HSEsol gives In32Te31SeS16 (Cm) a theoretical band gap of 1.8 eV.
evGW0 predicts that AgZn2O(BO3) (P21/c) has a theoretical band gap of 3.8 eV.
HSE06 gives Ga8Si7CO28 (#1) a theoretical band gap of 5.7 eV.
HSE06 gives CNS2F5 (#2) a theoretical band gap of 4.5 eV.
HSE06 predicts that BeCN2 (#119) has a theoretical band gap of 5.0 eV.
r2SCAN+rVV10 predicts that wurtzite-stannite Cu2CdSiSe4 has a theoretical band gap of 0.8 eV.
HSE06 gives CsTbW2O8 (#15) (remark: 4f levels left out) a theoretical band gap of 5.0 eV.
r2SCAN+U gives GdBCO (GdBCO) a theoretical band gap of 0.0 eV.
r2SCAN predicts that LiBa3Zn4ScSi4TeO20 (#5) has a theoretical band gap of 4.0 eV.
r2SCAN gives BaIn2 (#74) a theoretical band gap of 0.0 eV.
r2SCAN+rVV10 gives skutterudite Sn3Ir2Se3 a theoretical band gap of 0.8 eV.
HSE06 gives Cu5Ga9Se16 (#115) a theoretical band gap of 1.1 eV.
r2SCAN+rVV10 predicts that Hf2Cr2C3 (#12) has a theoretical band gap of 0.0 eV.
HSE06 gives aluminum antimonate (AlSbO4) (#12) a theoretical band gap of 4.2 eV.
GW (G0W0 from r2SCAN) predicts that AlSiTe (#166) (start: r²SCAN) has a theoretical band gap of 2.2 eV.
r2SCAN predicts that K2BaNb2O7 (#139) has a theoretical band gap of 1.9 eV.
HSE06 with spin-orbit coupling predicts that BiPdS (#198) has a theoretical band gap of 0.0 eV.
r2SCAN+U+rVV10 predicts that vanadyl molybdate (VMoO5) (#85) has a theoretical band gap of 1.8 eV. When it is measured, the band gap is 1.6 eV (photoacoustic spectroscopy).
HSE06 predicts that CuCd2GaS4 (#8) has a theoretical band gap of 1.3 eV.
HSE06 gives Na24Er7YBr48 (P-1) (remark: 4f levels left out) a theoretical band gap of 5.6 eV.
DD-RSH-CAM with spin-orbit coupling gives CuAl5Se8 (#216) a theoretical band gap of 1.9 eV.
evGW0 predicts that monoclinic strontium aluminate has a theoretical band gap of 7.7 eV. Experimentally, it has an optical gap of 6.5 eV (onset of fundamental absorption in VUV spectra).
HSE06 gives cadmium cyanamide (CdCN2) (#166) a theoretical band gap of 3.6 eV.
HSE06 predicts that sodium tetrafluoroantimonate (NaSbF4) (#14) has a theoretical band gap of 5.6 eV.
r2SCANh gives MoBe4Cd3Sn8P16 (#82) a theoretical band gap of 0.4 eV.
r2SCAN gives CaTiGeO5 (#15) a theoretical band gap of 3.2 eV.
r2SCANh predicts that CsGaP (Immm) has a theoretical band gap of 0.3 eV.
r2SCAN predicts that NaLiZnO2 (#12) has a theoretical band gap of 2.5 eV.
HSE06 gives Y6WO12 (#148) a theoretical band gap of 4.7 eV.
HSEsol predicts that Sn2Te2Se (#62) has a theoretical band gap of 0.1 eV.
r2SCAN gives Tl4Pt4O13 (#216) (nonmagnetic calculation) a theoretical band gap of 0.7 eV.
HSE06 gives CsGdMgTe3 (#63) a theoretical band gap of 2.5 eV.